Calculated properties

Calculations on an As atom occupying a Se lattice site (site 1 of 3) in Sn₅TeSe₅ (P1̄, No. 2) (site fraction 1/15) with HSE06 hybrid DFT yield a substitution energy of 0.90 eV.

Calculations on an As atom occupying a S lattice site (2-fold site) in stibnite (antimony trisulfide) (site fraction 1/24) with r²SCAN+D3(BJ) yield a calculated gap between filled and empty levels of 0.510 eV.

With DFT (PBEsol), we obtain for a neutral As vacancy (site 2 of 6) in ordered GaP₀.₂₅As₀.₇₅ (P3m1, No. 156) (48-atom supercell, elemental reference states) (remark: doubtful) a defect formation energy of 3.12 eV.

With r2SCAN meta-GGA, we obtain for CaLa₂ZrO₆ (P2₁/c, No. 14) an energy of formation of -3.66 eV/atom.

With MS-PBEl, we obtain for a Lu atom occupying a Ba lattice site in Ba₂Nb₅O₉ (P4/mmm, No. 123) (site fraction 1/4) (remark: doubtful: it includes the strain energy of another functional's geometry) a substitution energy of 2.33 eV.

Calculations on CoNiCu4 (Cm) with HSE06 hybrid DFT yield a calculated band gap of 0.00 eV.

Calculations on a (311)-oriented L12 AuCu₃ surface (Pm3̄m, No. 221) (film 5.6 angstroms in thickness) with EAM (force field) yield a surface energy of 1.57 J/m2.

With DFT-LDA, we obtain for Mg4AuCu (I422) a density of states within about 0.4 eV of the Fermi level of 0.358 states/eV per atom.

With HSE12+SOC, we obtain for Hf₂IrSi₂ (Immm, No. 71) a density of states within about 0.2 eV of the Fermi level of 0.337 states/eV per atom.

Calculations on Fe2Sc4SiGe3 (Cm) with DFT (PBEsol) yield a density of states within about 0.4 eV of the Fermi level of 0.758 states/eV per atom, a spin polarisation near the Fermi level of -0.22 %, a largest spin moment on one atom of 0.266 μB and an energy of mixing from FeSc2Si2 and FeSc2Ge2 in the Immm structure of 2.854 meV/atom.

Calculations on a (001)-oriented ordered Si₀.₅Sn₀.₅ surface (Fmmm, No. 69) (H-passivated thin film, t = 16.4 Å) with HSE12s yield a calculated band gap of 0.25 eV.

Calculations on a (100)-oriented ordered CuIn₀.₅Al₀.₅S₂ surface (I4̄2m, No. 121) (film 13.5 angstroms in thickness) with r2SCAN meta-GGA yield a mean distance to the nearest neighbour of 2.293 Å, a distance between the film's outermost nuclei of 13.15 Å and a shortest distance between two atoms of 2.189 Å.

With AM05, we obtain for a neutral Sr antisite on the La site (site 3 of 3) in SrLa₃Au₄ (P4/mmm, No. 123) (cell size N_atoms = 32) a density of states within about 0.4 eV of the Fermi level of 0.776 states/eV per atom.

Calculations on a Ga atom occupying an Au lattice site in Ti₃AuH₃ (Pm3̄n, No. 223) (site fraction 1/4) with PBEsol+DMFT yield a largest lasting moment of a d shell in the paramagnet of 0.207 μB and a largest instantaneous moment of a d shell of 1.644 μB.

With DD-r²SCANH+SOC, we obtain for a neutral O vacancy (next to 3 Mg and 1 Sn) in ordered Mg₁.₅Zn₀.₅SnO₄ (Imm2, No. 44) (cell size N_atoms = 28) a calculated widest gap near the Fermi level of 3.685 eV and a calculated gap between filled and empty levels of 3.685 eV.

Calculations on CdAl₄As₂P₂S (Pm, No. 6) with PBEsol+D3(BJ) yield a hole mass (harmonic mean over directions) of 0.329 m_e.

Calculations on a neutral Hg antisite on the Cd site (site 1 of 2) in ordered Cd₀.₈Hg₀.₂Te (I4̄m2, No. 119) (cell size N_atoms = 30) with DD-PBE0+SOC yield a calculated widest gap near the Fermi level of 0.553 eV and a calculated gap between filled and empty levels of 0.553 eV. In the lab, undoped Cd0.8Hg0.2Te (alloy, F-43m) shows a band gap of 1.05 eV (300 K, optical transmission).

With DFT-LDA, we obtain for a S atom occupying a Se lattice site (next to 3 Cd and 1 Mg) in ordered Mg₀.₁₂₅Cd₀.₇₅Zn₀.₁₂₅Se (P4̄2m, No. 111) (site fraction 1/16) a calculated widest gap near the Fermi level of 0.604 eV and a calculated gap between filled and empty levels of 0.604 eV.

With MACE-MPA-0 (machine-learned potential), we obtain for a (101̄0)-oriented Zr₂Ni₄GaSb surface (P3̄m1, No. 164) (film 10.7 angstroms in thickness) a surface energy of 1.94 J/m2.

Calculations on MgYSc₂Zn₄ (R3̄m, No. 166) with HSE06 hybrid DFT yield an energy of formation of -0.31 eV/atom.

Calculations on the (11-20) surface of PdAg5Sn2 (P3m1) (4.6 Å film) with PET-OMAD-S (machine-learned potential) yield a surface energy of 0.81 J/m2.

Calculations on a Hg atom occupying a Zn lattice site (site 3 of 4) in ordered ZnS₀.₈₇₅Se₀.₁₂₅ (P4̄m2, No. 115) (12.5% Hg doping) with HSE06 hybrid DFT yield a calculated widest gap near the Fermi level of 2.268 eV and a calculated gap between filled and empty levels of 2.268 eV.

Calculations on a Ca atom occupying a Zr lattice site (12-fold site) in Zr₅Te₄ (I4/m, No. 87) (site fraction 1/15) with HSE06 hybrid DFT yield a substitution energy of 1.47 eV.

Calculations on NiTi₂O₅ (Cmcm, No. 63) with DFT (PBEsol) yield a lowest optical phonon at the zone centre (negative if imaginary) of 91.66 cm⁻¹.

Calculations on Zn substituting for Al (site 3 of 5) in InAl5Sb6 (Pm) (1 in 10) with DFT (PBEsol) yield a lattice constant a of 7.584 Å, a lattice constant b of 4.380 Å, a lattice constant c of 10.81 Å, a mean distance from the doped site to its 4 nearest neighbours of 2.626 Å and a change in volume per atom of -0.695 %.

Calculations on ordered WTe₀.₂₅S₁.₇₅ (Pm, No. 6) with vdW-DF2 yield a calculated band gap of 0.00 eV.

With HSE06 hybrid DFT, we obtain for a (100)-oriented ordered Sn₀.₈Ge₀.₂Te surface (I4, No. 79) (film 14.7 angstroms in thickness) a calculated band gap of 0.90 eV.

With HSE06+D3, we obtain for CaBi2S4 (R-3m) a calculated band gap of 2.00 eV.

With HSE06 hybrid DFT, we obtain for a (112̄0)-oriented ordered Mg₀.₅Zn₀.₅S surface (P3m1, No. 156) (film 9.7 angstroms in thickness) a calculated band gap of 4.03 eV.

Calculations on a Co atom occupying a Ni lattice site (6-fold site) in Ti₄Ni₇Ge₆ (Im3̄m, No. 229) (site fraction 1/14) with DFT-LDA yield a density of states within about 0.4 eV of the Fermi level of 0.879 states/eV per atom.

With DFT (PBEsol), we obtain for AuSn (Pnma, No. 62) a density of states within about 0.2 eV of the Fermi level of 0.443 states/eV per atom.

With SCAN+rVV10, we obtain for La₆RhZn₂ (P6̄2m, No. 189) a density of states within about 0.4 eV of the Fermi level of 1.194 states/eV per atom.